DFT results

Q: What does DFT (PBE) give for tetragonal LuAP (space group I4/mcm, No. 140) (keeping the ScAlO3 lattice)?
A: The nearest-neighbor distance averaged over all atoms is 1.921 Å and the average nearest-neighbor distance at the 4-coordinate Lu site is 2.237 Å.

Task: estimate the PBE+D3(BJ) result for orthorhombic ordered InP0.5As0.5 (space group Pmn21, No. 31).
Answer: E_f -0.2 eV/atom

Q: What does DFT (r2SCAN) give for IrRhAl2 (space group P4/mmm) (+2% biaxial strain in the (001) plane, other dimensions held)?
A: The lowest zone-center optical phonon frequency (negative if imaginary) is 117.0 1/cm.

Task: estimate the DFT (PBE) result for orthorhombic titanium vanadium germanide TiVGe (space group Pnma, No. 62).
Answer: E_f -0.6 eV/atom

Q: What does DFT (PBEsol) give for sphalerite (zinc sulfide) (uniaxial strain ε = +1.6% along [001])?
A: The calculated energy gap is 2.0 eV.
In the lab, unstrained ZnS (β, F-43m) shows a band gap of 3.6 eV (0 K).

Q: What does DFT (PBE) give for orthorhombic NiAsSe (space group Immm, No. 71) (keeping the NiAsTe lattice)?
A: The near-Fermi-level density of states (DOS, window half-width ≈ 0.2 eV) is 0.660 states/eV per atom.

Q: What does PBEsol+D3 give for rhombohedral Mg2Ge2N3Cl3 (space group R3, No. 146) (remark: doubtful: it includes the strain energy of another functional's geometry)?
A: The E_f is -0.9 eV/atom.

Q: What does DFT (PBEsol) give for ScInO3 (space group R-3) (+0.5% biaxial strain in the (0001) plane) (remark: without LO-TO splitting)?
A: The highest optical phonon frequency at Γ is 597 1/cm.

Q: What does DFT (PBE) give for cubic vanadium nickel carbide V6Ni6C (space group Fd-3m, No. 227)?
A: The largest single-site spin moment (m_max) is 0.000 μB.

Task: estimate the DFT (PBE) result for zinc-blende GaSb (space group F-43m) (on the lattice of AlSb) (remark: without LO-TO splitting).
Answer: highest optical phonon frequency at Γ 208 1/cm
Experiment gives unstrained GaSb (zinc blende, F-43m) a highest zone-centre phonon of 225.6 cm⁻¹ (Raman scattering).

Q: What does DFT (PBEsol) give for PtNi3SiGe3 (space group Pm) (-0.8% biaxial strain in the (001) plane)?
A: The longest Ni–X distance (X = first-shell neighbor) is 2.893 Å and the perpendicular strain ε_⊥ along the (001) normal is 0.915 %.

Q: What does DFT (PBEsol) give for a two-dimensional crystal of ordered GaTe0.25Se0.25S0.5?
A: The calculated direct gap E_g,dir is 1.442 eV.

Q: What does MACE-MPA-0 (machine-learned potential) give for monoclinic magnesium zinc oxide MgZn2O3 (space group Cm, No. 8) (uniaxial strain ε = +1% along [010])?
A: The E_strained − E_unstrained is 0.453 meV atom⁻¹ and the uniaxial tensile stress (negative in compression) is 1.171 GPa.

Task: estimate the GFN1-xTB (tight binding) result for rhombohedral B4NPAs2 (space group R3m, No. 160).
Answer: incompressibility 187 GPa

Task: estimate the r2SCAN+D3(BJ) result for Cd4ZnHgTe6 (space group Pm) (+1.5% uniaxial strain along [010]).
Answer: electron band mass 0.07 mₑ

Task: estimate the rVV10 result for tetragonal intermetallic CoAgAl2 (space group P4/mmm, No. 123) (uniaxial strain ε = +2% along [001]).
Answer: near-Fermi-level density of states (DOS, window half-width ≈ 0.2 eV) 0.316 states/eV per atom, Fermi velocity averaged over the Fermi surface 6.555 10⁵ m/s, DOS spin polarization near E_F 16.13 % and largest single-site spin moment (m_max) 0.541 μB